Simulation summary

1. F$_{8}$H$_{3}$N (R3m): optB86b-vdW volume 12 Å³ per atom
2. Li4MgSeS2 (I-4m2): HSE06 volume 18 Å³ per atom
3. AlCd$_{2}$InS$_{4}$ (I$\bar{4}$2m): HSE06 volume 25 Å³ per atom
4. AsPSrZn (Imm2): r2SCAN volume 22 Å³ per atom
5. AsSr$_{2}$ (I4/mmm): PBEsol volume 32 Å³ per atom
6. HfSiSe (P4/nmm): r2SCAN+D4 volume 18 Å³ per atom; vs observed: volume = 18.27 Å³/atom (diffraction)
7. BaGa2O4 (I-4): PBEsol volume 16 Å³ per atom
8. RbNa2Ag3P2 (R-3m): optB86b-vdW volume 23 Å³ per atom
9. Ce2ON2 (P-3m1): r2SCAN volume 15 Å³ per atom
10. Li$_{3}$O$_{5}$SbZn (Cm): r2SCAN volume 10 Å³ per atom
11. delafossite CuN$_{2}$Nb: r2SCAN volume 12 Å³ per atom
12. Ca3TlN (Pm-3m): r2SCAN volume 24 Å³ per atom
13. DyHS (P$\bar{6}$m2): r2SCAN volume 15 Å³ per atom
14. GaO$_{8}$S$_{2}$Tl (P$\bar{3}$): r2SCAN volume 14 Å³ per atom
15. MoO$_{12}$Rb$_{6}$W$_{2}$ (Fddd): r2SCAN volume 22 Å³ per atom
16. Li3PbSb3Te7 (R3): r2SCAN+rVV10 volume 29 Å³ per atom